Computed values

## Cu₂ZnGeSeS₃ (Cm, no. 8)
HSE06 hybrid DFT results
formation energy from the elements: -0.6 eV per atom

## CuHg2AlSe4 (I-4)
r²SCAN+rVV10 results
theoretical Eg: 0.1 eV

## Rb₂HgSnTe₄ (I4̄2m, no. 121)
r²SCAN with the gap of HSE06, with independent particles results
largest principal static electronic refractive index n(0): 2.91
E0 (Wemple-DiDomenico model): 3.8 eV

## GaAlSb₂ (R3m, no. 160)
DD-RSH-CAM with spin-orbit coupling results
theoretical Eg^dir − Eg (DD-RSH-CAM): 0.00 eV

## Ra₃Y₄O₉ (R32, no. 155)
r2SCAN meta-GGA results
cell volume per atom: 18 A^3/atom

## CoTi2O5 (Cmcm)
r²SCAN+U results
cell volume per atom: 11 A^3/atom

## K₃SbSe₄ (R3c, no. 161), (101̄1) face
r2SCAN meta-GGA results
specific surface energy: 0.2 J/m²

## BiMg₂InN₄ (Pmn2₁, no. 31)
r2SCAN meta-GGA results
cell volume per atom: 15 A^3/atom

## Ga₂SiS (I4̄2d, no. 122)
HSE06 hybrid DFT results
net spin moment: 0.0 μB per atom

## Heusler Ru₂FeSi, (1 1 0) face
r2SCAN meta-GGA results
specific surface energy: 2.5 J/m²

## Fe₅Al₄Si (P4/mmm, no. 123)
r2SCAN meta-GGA results
cell volume per atom: 12 A^3/atom

## YCoSi2 (Cmcm)
GGA-PBEsol results
line resistivity at 8 nm linewidth and 300 K (square cross-section): 22.5 μΩ·cm

## mitrofanovite Pt₃Te₄
r²SCAN+D4 results
cell volume per atom: 24 A^3/atom
observed: volume 23.21 Å³/atom (diffraction)

## tetradymite Bi₂Te₂S, (0001) face
r²SCAN+rVV10 results
ionization energy: 5.5 eV

## HfTe (P4/nmm, no. 129)
r²SCAN+rVV10 results
current spin polarisation (positive for majority spin): 0.00 %
vF (rms): 3.53 10⁵ m/s
lowest plasma frequency ωp along any direction: 2.15 eV
ρλ product: 27.2 10⁻¹⁶ Ω m²
ρλ along the best axis: 23.1 10⁻¹⁶ Ω m²
resistivity–mean free path product along the least favorable axis: 41.9 10⁻¹⁶ Ω m²

## K₄SnO₄ (P1̄, no. 2)
r2SCAN meta-GGA results
net spin moment: 0.0 μB per atom

## LaSnBi (Cmcm)
vdW-DF-cx results
net spin moment: 0.0 μB per atom

## HgIn₂Se₄ (I4̄, no. 82)
ensemble Monte Carlo (on r²SCAN's valleys corrected by HSE06) results
average electron velocity over the first 50 nm at 100 kV/cm: 3.65 10⁷ cm/s
electron drift velocity vd at E = 100 kV/cm: 0.68 10⁷ cm/s

## CuGa₂AsTe₂ (I4̄m2, no. 119)
r2SCAN meta-GGA results
r2SCAN ωln for hole doping of 0.1 per atom: 9.2 meV

## ZrMn₆GaSn₅ (P6̄m2, no. 187)
r2SCAN meta-GGA results
formation energy from the elements: -0.2 eV per atom

## B20 RuGe
HSE06, on the structure from r²SCAN results
high-frequency dielectric constant (HSE06): 22.92

## ZrReGe (P6̄2m, no. 189)
isotropic Eliashberg theory in r²SCAN results
Tc (isotropic Migdal–Eliashberg): 0.0 K

## NiPdF6 (R-3), (01-12) surface
r²SCAN+U results
specific surface energy: 0.5 J/m²

## Li₅InS₄ (Pmmn, no. 59)
phonons at Γ and the response to a field (r²SCAN+rVV10) results
zero-frequency dielectric constant ε(0) given to AMSET: 8.4
ħω_po: 44 meV